How well do first-principles methods describe C10H5ClF2N2OS (P-1)?

Volume: calculated: rVV10 11.63 Å³/atom; r2SCAN+rVV10 11.45 Å³/atom; r2SCAN+D3(BJ) 11.44 Å³/atom | experiment: 12.41 Å³/atom (296 K, diffraction)